Computed values

ordered In0.5Ga0.5Se, nanosheet, -0.8% uniaxial strain in its plane, at right angles to a shortest lattice vector / SCAN (remark: doubtful) / electron affinity: 4.31 eV
Ta2HfN3 (#164), on the lattice of HfZr2N3 / TPSS / mean density of states in a window of roughly ±0.2 eV centred on EF: 0.406 states/eV per atom
NiPdPtFe (#10), +1.5% uniaxial strain along [100] / DFT-PBEsol / mean density of states in a window of roughly ±0.2 eV centred on EF: 1.071 states/eV per atom / mean magnitude of the group velocity on the Fermi surface: 2.998 10⁵ m/s / spin polarization around the Fermi energy: -62.03 % / largest atomic spin magnetic moment: 2.945 μ_B / energy relative to the unstrained structure: 2.269 meV atom⁻¹ / uniaxial tensile stress (negative in compression): 3.811 GPa
BiTaNa2O6 (#123), -1% uniaxial strain along [100] / DFT-PBE / lattice parameter c: 8.178 Å / mass density: 6.544 g/cc / mean nearest-neighbour distance: 2.161 Å / shortest Bi nearest-neighbour distance: 2.020 Å / longest Bi–neighbour distance in the first coordination sphere: 2.130 Å / avg. transverse strain εT: 0.082 %
PbCsI3 (#221) / DFT-PBEsol / electron effective mass m*: 0.15 m_0
MgPbLi2AsPO8 (#143) / DFT-PBEsol / electron effective mass m*: 0.71 m_0
HgPbS2 (#156) / GLLB-SC / calculated band gap Eg: 1.53 eV
Ba2TiSnO6 (P4/mmm), +2% uniaxial strain along [001] / DFT-PBE / cell parameter a: 5.765 Å / lattice parameter c: 4.202 Å / mass density: 6.387 g/cc / mean nearest-neighbour distance: 2.197 Å / shortest Ba nearest-neighbour distance: 2.883 Å / longest Ba–neighbour distance in the first coordination sphere: 2.928 Å
La7Ir3 (P63mc) / MACE-MPA-0 (machine-learned potential) / volume: 30.1 Å3/atom
cubic GeTe (Fm-3m) / DFT-PBEsol / volume: 25.7 Å3/atom; vs expt.: volume 27.27 Å³/atom (diffraction)
MoWTa2Si8 (#35), -2% biaxial strain in the (100) plane / DFT-PBE / cell parameter a: 4.641 Å / unit-cell edge length b: 7.865 Å / lattice parameter c: 9.019 Å / mass density: 8.741 g/cc / mean nearest-neighbour distance: 2.593 Å / shortest Si nearest-neighbour distance: 2.577 Å
MoP (#194) / PET-MAD-S 1.6 (machine-learned potential) / volume: 14.4 Å3/atom; vs expt.: MoP (P-6m2): volume 14.35 Å³/atom (diffraction)
Sn7MgO8 (R3m) / vdW-DF-C09 / calculated band gap Eg: 0.79 eV
AgNaO (#160) / MACE-MPA-0 (machine-learned potential) (remark: without LO-TO splitting) / highest-frequency Γ mode without LO–TO splitting: 326 cm-1
defect chalcopyrite Ga2HgS4 (#82), +1.5% biaxial strain in the (001) plane / DFT-PBEsol (remark: without LO-TO splitting) / highest-frequency Γ mode without LO–TO splitting: 353 cm-1
ScSi2TaO8 (I-4m2), -0.75% biaxial strain in the (110) plane / DFT-PBEsol / volume: 10.3 Å3/atom
BiCuO2 (#71), -0.75% biaxial strain in the (010) plane / LAK / volume: 17.2 Å3/atom
NiPdPtRu (#47), +1.5% shear strain between [001] and [010] / DFT (LDA) (remark: doubtful) / mean magnitude of the group velocity on the Fermi surface: 3.101 10⁵ m/s
Ga4Se3S (P3m1), -4.5% biaxial strain in the (0001) plane / r²SCAN+rVV10 / directionally averaged hole effective mass (harmonic mean): 0.434 m_0
K2O6BrCl (#8) / DFT-PBE / directionally averaged hole effective mass (harmonic mean): 1.808 m_0
Sr2NCl (R-3m) / DFT-PBE / mass density: 3.958 g/cc / mean nearest-neighbour distance: 2.763 Å / cell parameter a: 3.913 Å / lattice parameter c: 21.33 Å / avg. NN distance at the Cl site (6 neighbors): 3.156 Å; vs expt.: a = 3.889, c = 20.898 Å (powder diffraction)
NbZrSe4 (#164) / GFN1-xTB (tight binding) (remark: doubtful: it relaxed to a cell whose proportions differ from the given one's by over 8%) / min. optical phonon freq. at Γ (imag. as negative): -74.15 cm-1
AlInSc2O6 (#187), at 16 GPa / DFT-PBE (remark: doubtful) / directionally averaged hole effective mass (harmonic mean): 1.164 m_0
WTiS3Se (P3m1), at 6 GPa / rev-vdW-DF2 / cell parameter a: 3.246 Å / lattice parameter c: 11.32 Å / mass density: 6.538 g/cc / mean nearest-neighbour distance: 2.419 Å / shortest S nearest-neighbour distance: 2.380 Å / longest S–neighbour distance in the first coordination sphere: 2.409 Å